When MoSSe [P3m1] is calculated with LDA, the calculated smallest direct gap is 1.102 eV.
When Ba₂NF [R3̄m] (+2.4% biaxial (0001) strain at constant perpendicular cell length) is calculated with optB88-vdW, the calculated smallest direct gap is 1.014 eV.
We ran WC on YCuOS [P4/nmm] (at 5 GPa) and found that its calculated smallest direct gap is 1.769 eV.
When CdMg₄S₄Se [I4̄m2] is calculated with DD-r2SCANH, the calculated smallest direct gap is 4.568 eV.
When CsTlGeCl₅Br [Imm2] is calculated with MVS, the calculated smallest direct gap is 2.598 eV.
We ran PBEsol+D3(BJ) on rock-salt CaO ((111) in-plane biaxial strain of -3%) and found that its calculated smallest direct gap is 3.833 eV. In the lab, unstrained CaO (Fm-3m) shows a smallest direct gap of 7.08 eV (assigned to Γ though others put the least direct gap at X, at an unstated temperature).
We ran HISS on Sb₃GaS₄Te₂ [Cm] (cell parameters taken from In₃GaS₄Te₂) (remark: doubtful) and found that its calculated smallest direct gap is 0.472 eV.
When SrMg₅P₄ [P3̄m1] is calculated with r2SCAN0, the calculated smallest direct gap is 3.671 eV.
We ran QSGW on GeO₂ [P2₁/c] (cell parameters taken from TiO₂) and found that its calculated smallest direct gap is 4.293 eV. As measured, unstrained GeO2 (rutile, P42/mnm) has a band gap of 4.6 eV.
When BaMgS2O8 [R-3] (+2.4% biaxial strain in the (10-10) plane, other dimensions held) is calculated with r2SCAN, the calculated smallest direct gap is 6.786 eV.
When Fr₂Ag₃I₂Br₃ [C2/m] is calculated with HSE06, the calculated smallest direct gap is 3.453 eV.
When Al2PSb [P3m1] (at 2 GPa) is calculated with WC, the calculated smallest direct gap is 0.310 eV.
When Sc₂AlN₃ [Immm] is calculated with SCAN0, the calculated smallest direct gap is 3.886 eV.
We ran r2SCAN+D3(BJ) on RbAlTe2 [C2/c] (on the lattice of CsAlTe2) and found that its calculated smallest direct gap is 2.600 eV.
We ran HSE06 on AlGaZnO₄ [R3m] and found that its calculated smallest direct gap is 3.779 eV.
We ran HSE06 on Ag3AsSe4 [P-43m] (-2.4% biaxial strain in the (111) plane, other dimensions held) (remark: doubtful) and found that its calculated smallest direct gap is 0.693 eV.
When KBaBi [F4̄3m] (cell parameters taken from KBaSb) is calculated with HSE06, the calculated smallest direct gap is 1.845 eV.
When baddeleyite-type TaNO is calculated with HSE06, the calculated smallest direct gap is 3.312 eV. When it is measured, the smallest direct gap is 2.67 eV (powder, optical).
When SrCaNCl [R3̄m] is calculated with SCAN+rVV10, the calculated smallest direct gap is 2.326 eV.
We ran DD-RSH-CAM on Sc2InAlN4 [P2/m] (+2.4% uniaxial strain along [100]) and found that its calculated smallest direct gap is 3.003 eV.
When RbTlS [P3m1] is calculated with r2SCAN, the calculated smallest direct gap is 1.904 eV.
When In₂Sc₂AlN₅ [R3m] is calculated with HSE06, the calculated smallest direct gap is 2.747 eV and the hole mass (harmonic mean over directions) is 0.561 m_e.
When Al₄GeO₈ [C2/m] (uniaxial [100] strain of +1%) is calculated with r2SCAN+D3(BJ), the calculated smallest direct gap is 4.846 eV.
When Ca₄NBiTe [Cmcm] is calculated with DD-r2SCANH, the calculated smallest direct gap is 2.005 eV.
We ran HSE06+D3(BJ) on LuSbI₆ [C2] (+2% biaxial (001) strain at constant perpendicular cell length) and found that its calculated smallest direct gap is 3.146 eV, its energy relative to the unstrained cell is 3.790 meV/atom and its mean in-plane stress, positive in tension is 0.737 GPa.
When RbLiWO₄ [I4̄] (cell parameters taken from CsLiWO₄) is calculated with HSE06, the calculated smallest direct gap is 6.054 eV.
We ran mTASK on HfGeO₄ [Cmmm] and found that its calculated smallest direct gap is 3.270 eV.
We ran DSH on 3R-WS2 [R3m] (+2.4% uniaxial strain along [11-20]) and found that its calculated smallest direct gap is 2.244 eV. In the lab, unstrained WS2 (3R, R3m) shows a smallest direct gap of 2.06 eV (77 K, A exciton transition energy, exciton binding not added).
When ordered Al₀.₅Ga₀.₅N [Pmn2₁] is calculated with LC-ωPBE, the calculated smallest direct gap is 9.845 eV.
When Mg₃GeSe₄ [I4̄2m] (cell parameters taken from Mg₃SnSe₄) is calculated with LDA, the calculated smallest direct gap is 1.905 eV.
We ran B3PW91 on orthorhombic CaF₂ and found that its calculated smallest direct gap is 10.21 eV. Measurements on CaF2 (fluorite, Fm-3m) find a smallest direct gap of 11.7 eV (single crystal, Γ15-Γ1 interband transition, above exciton peak, reflection spectra).
When ordered Zn₀.₅Hg₀.₅Se [P3m1] is calculated with MN12-SX, the calculated smallest direct gap is 0.577 eV.